Calculated properties

Crystal & Symmetry & Case & experiment & Method & Remark & Result \\
\hline
(010)-oriented InY$_{4}$N$_{5}$ surface & Immm & 7.3 Å film & - & PBEsol & - & CBM depth below vacuum 2.77 eV \\
GeIn$_{2}$Te$_{4}$ & - & two-dimensional (2D) nanosheet & - & r2SCAN & - & workfunction 5.33 eV \\
(11$\bar{2}$0)-oriented InLiO$_{2}$ surface & R$\bar{3}$m & 4.8 Å film & - & PBEsol & - & valence band maximum below the vacuum level 5.11 eV \\
TiSSe & P3m1 & $\mathrm{Sb_{Se}}$ defect (site 2 of 3), 16.7% Sb & - & r2SCAN & - & N(E) within ~0.4 eV of E$_{F}$ 0.270 states/eV per atom \\
GeSb2S2Te2 & R3m & sheet, 2 layers & - & r2SCAN & - & CBM depth below vacuum 4.86 eV \\
ZrSeTe & P3m1 & two-dimensional (2D) nanosheet, 1 layer & - & PBE+D3(BJ) & - & average nearest-neighbor distance 2.754 Å; thickness excluding van der Waals radii 3.407 Å; lattice parameter a 3.827 Å \\
A15 V3Ir & Pm-3n & - & a = 4.786 Å (diffraction) & LDA & - & lattice parameter a 4.698 Å \\
ScCu2N2Cl & P-6m2 & neutral Cl-on-N antisite, 24-atom cell, from the pure elements & - & PET-OMat-S (machine-learned potential) & - & energy of formation -2.00 eV \\
AlInS$_{3}$ & R3c & $\mathrm{Sn_{In}}$ defect, 1 in 6 & - & HSE06 & doubtful & total spin magnetic moment of the cell 0.977 μB \\
ZrPtSSe3 & P3m1 & neutral Zr vacancy, 24-atom cell, from the pure elements & - & rev-vdW-DF2 & - & energy of formation 6.64 eV \\
SnCd$_{2}$Mg$_{2}$SiO$_{8}$ & Imm2 & - & - & PBE & doubtful: it includes the strain energy of another functional's geometry & E$_{mix}$ (ref. Mg$_{4}$SnSiO$_{8}$ and Cd$_{4}$SnSiO$_{8}$, both F$\bar{4}$3m) 39.42 meV/atom \\
ZnCd$_{2}$MgS$_{4}$ & Pm & - & - & SevenNet-0 (machine-learned potential) & - & bulk modulus B 55 GPa \\
(010)-oriented ordered Zr$_{1.5}$Ti$_{0.5}$N surface & Amm2 & 15.4 Å film & - & PBE & - & average nearest-neighbor distance 2.183 Å; film thickness (nucleus to nucleus) 14.33 Å; minimum nearest-neighbour distance 2.095 Å \\
MoVS$_{2}$Te$_{2}$ & P$\bar{6}$m2 & $\mathrm{As_{S}}$ defect, 25% As & - & r2SCAN & doubtful & N(E) within ~0.4 eV of E$_{F}$ 0.503 states/eV per atom; spin polarization near the Fermi level -3.23 % \\
(11$\bar{2}$0)-oriented YLaO$_{3}$ surface & P3m1 & 7.6 Å film & - & HSE06@PBE & - & calculated smallest direct gap 4.532 eV \\
ordered Ge$_{0.125}$Sn$_{0.875}$ & P$\bar{4}$3m & $\mathrm{V_{Sn}}^{×}$ defect (next to 1 Ge and 3 Sn), 32-atom cell & - & PBE & - & N(E) within ~0.4 eV of E$_{F}$ 0.344 states/eV per atom \\
Ti3Zn3N & Fd-3m & neutral Ti vacancy, 28-atom cell, from the pure elements & - & PBE & doubtful: it includes the strain energy of another functional's geometry & energy of formation 3.42 eV \\
(110)-oriented GaB$_{2}$As$_{3}$ surface & Cmc2$_{1}$ & 16.1 Å film & - & PBEsol & - & CBM depth below vacuum 4.02 eV \\
PdAuSn6Bi2 & P2 & - & - & PET-MAD-S 1.6 (machine-learned potential) & - & VRH shear modulus G 15.46 GPa; Young's modulus E in the Hill approximation 42.33 GPa; ν$_{VRH}$ 0.369; longitudinal wave speed c$_{L}$ in a polycrystal 2.859 km s⁻¹; polycrystalline shear wave velocity 1.302 km s⁻¹; elastic-constant Debye temperature T$_{D}$ 147.3 K \\
BiSbGa2Te6 & Pm & sheet, 2 layers & - & LDA & doubtful & valence band maximum below the vacuum level 5.00 eV \\
(100)-oriented NiPdSi$_{2}$ surface & Pmn2$_{1}$ & 10.2 Å film & - & PBEsol & - & specific surface energy 1.79 J/m^2 \\
(100)-oriented TiHfGe$_{2}$Si$_{2}$ surface & C2 & 4.4 Å film & - & PBEsol & doubtful & N(E) within ~0.2 eV of E$_{F}$ 0.674 states/eV per atom \\
MnB2 & P6/mmm & Ti substituting for Mn, 1 in 8 & - & PBE & not the ground state & lattice parameter a 2.988 Å; c 2.983 Å; mean distance between the dopant and its 12 nearest neighbours 2.302 Å; relative change in mean atomic volume 1.897 % \\
ordered AlP$_{0.75}$Sb$_{0.25}$ & Amm2 & - & - & PBE & - & calculated widest DOS gap near the Fermi level E$_{F}$ 0.437 eV; calculated energy separation between the highest filled and lowest empty states 0.437 eV \\